{"compound": "Ga4NP2Sb", "space_group": "P3m1", "system": "uniaxially strained by -1% along [1-100]", "method": "DFT (PBEsol)", "lowest zone-center optical phonon frequency (negative if imaginary) [1/cm]": 41.21}
{"compound": "monoclinic O2Zr", "method": "r2SCAN meta-GGA", "remark": "without LO-TO splitting", "highest-frequency Γ mode without LO–TO splitting [1/cm]": 749, "measured": "highest zone-centre phonon 753 cm⁻¹ (monoclinic, powder, Raman spectroscopy)"}
{"compound": "BeCu2SSe3Sn", "space_group": "P1", "method": "DFT (PBEsol)", "isotropic shear modulus μ (Hill approximation) [GPa]": 31.35, "Hill-averaged Young's modulus [GPa]": 82.31, "ω_max(Γ) of the simulation cell [1/cm]": 507.2, "enthalpy of mixing ΔH_mix from the I-4 end members BeCu2SnSe4 and BeCu2SnS4 [meV per atom]": 2.536, "Poisson's ratio from the Hill-averaged bulk and shear moduli": 0.313, "vL (polycrystal) [km s⁻¹]": 4.630}
{"compound": "VS", "space_group": "P-6m2", "method": "PET-OMAD-S (machine-learned potential)", "remark": "without LO-TO splitting", "highest-frequency Γ mode without LO–TO splitting [1/cm]": 409}
{"compound": "Cl6HOs", "space_group": "C2/m", "system": "at a pressure of 2 GPa", "method": "r2SCAN+rVV10", "magnetization M [μ_B/atom]": 0.0}
{"compound": "SSe3WZr", "space_group": "P3m1", "method": "GFN1-xTB (tight binding)", "remark": "doubtful: it relaxed to a cell whose proportions differ from the given one's by over 8%", "calculated band gap [eV]": 0.0}
{"compound": "Hf8Ga2SiGe", "space_group": "P422", "method": "HSE06 hybrid DFT", "formation enthalpy [eV/atom]": -0.6}
{"compound": "Ga2Te5", "space_group": "I4/m", "system": "-2.4% (001) biaxial strain", "method": "PET-MAD-S 1.6 (machine-learned potential)", "lattice thermal conductivity at 300 K, averaged over x, y and z [W/mK]": 3.189, "κph(300 K) perpendicular to the c axis [W/mK]": 2.770, "lattice contribution to the c-axis thermal conductivity at 300 K [W/mK]": 4.027, "directionally averaged lattice thermal conductivity at 300 K without isotope scattering [W/mK]": 3.255}
{"compound": "Ag2MnPbTe4", "space_group": "I-42m", "system": "keeping the Ag2HgPbTe4 lattice", "method": "SevenNet-l3i5 (machine-learned potential)", "lowest zone-center optical phonon frequency (negative if imaginary) [1/cm]": 31.48}
{"compound": "Al2GaV3Zn6", "space_group": "C2/m", "system": "at a pressure of 8 GPa", "method": "DFT-LDA", "volume [Å3/atom]": 13}
{"compound": "Sn3Si5", "space_group": "R3m", "method": "HSEsol", "calculated direct gap Eg,dir [eV]": 0.599}
{"compound": "1T-S2Ti", "method": "vdW-DF3-opt1", "electronic density of states near the Fermi level (within about 0.2 eV) [states/eV per atom]": 0.190, "⟨vF⟩ [10⁵ m/s]": 3.080}